First-principles data

Task: estimate the RPBE result for FeCoNi in P3m1, #156 (+1.2% shear strain between [0001] and [1-100]).
Answer: magnetic moment 1.6 μB per atom
Measurements on unstrained Fe0.3333Co0.3333Ni0.3333 (alloy, Fm-3m) find a saturation moment per atom of 1.7 μB (5 K, SQUID magnetometry).

Q: What does PET-OMat-S (machine-learned potential) give for ordered TaSi₀.₅Ge₀.₅ in Pmmm, #47?
A: The shear modulus (Hill average) is 72.97 GPa, the Young's modulus (Hill average) is 190.6 GPa, the Poisson's ratio (Hill average) is 0.306, the longitudinal speed of sound in a polycrystal is 4.733 km/s, the transverse speed of sound in a polycrystal is 2.502 km/s and the elastic Debye temperature is 327.2 K.

Q: What does PBEsol give for HoAgS₂ in I4₁/amd, #141 (remark: doubtful)?
A: The density of states within about 0.2 eV of the Fermi level is 0.644 states/eV per atom and the spin polarisation near the Fermi level is -82.50 %.

Q: What does PBE give for beta-Ge3N4 in P63/m?
A: The formation energy is 0.0 eV per atom.
In the lab, Ge3N4 (phase not stated) shows a formation enthalpy of -15.7 kcal/mol (298 K).

Q: What does HSEsol give for CuMn2S4 in Fd-3m (at 1.5 GPa)?
A: The largest spin moment on one atom is 3.884 μB.

Q: What does MACE-MPA-0 (machine-learned potential) give for LaAsTe3 in P21/m (+3% uniaxial strain along [100]) (remark: doubtful: it relaxed to a cell whose proportions differ from the given one's by over 8%)?
A: The volume is 31 Å³ per atom.

Q: What does LDA give for ordered Zr₁.₅Ti₀.₅N in Amm2, #38?
A: The volume is 15 Å³ per atom.

Q: What does vdW-DF-cx give for a nanosheet of W₃Se₅Te (remark: doubtful)?
A: The electron affinity is 3.6 eV.